Simulation summary

At the HISS+SOC level, RbCaCO3F in P-6m2 (on the lattice of RbSrCO3F) shows a theoretical electronic band gap of 6.70 eV. At the HISS+SOC level, GaBrI₂ in C2/m, #12 shows a theoretical electronic band gap of 3.83 eV. According to HSE, rock-salt GaN in Fm3̄m, #225 has a theoretical electronic band gap of 1.88 eV. As measured, GaN (hexagonal) has a band gap of 3.4 eV (298 K, direct, approximate). According to r²SCAN, ordered Sr₀.₅Ca₁.₅Ga in P4mm, #99 has a theoretical electronic band gap of 0.00 eV. According to HSE, LaAuS₂ in P2₁/m, #11 (+1.2% uniaxial strain along [100]) has a theoretical electronic band gap of 2.30 eV. According to revPBE0+SOC, ordered Cd₀.₂Zn₀.₈S in R3m, #160 has a theoretical electronic band gap of 3.51 eV. In the lab, Cd0.2Zn0.8S (alloy, F-43m) shows a band gap of 3.25 eV (film, 190 nm, optical absorption). At the HSE level, rhombohedral beta-CuCNS shows a theoretical electronic band gap of 3.40 eV. As measured, it has a band gap of 3.6 eV (beta, hexagonal (rhombohedral), powder, UV-visible absorption). According to LDA+SOC, FrAu3S2 in P-3m1 has a theoretical electronic band gap of 1.28 eV.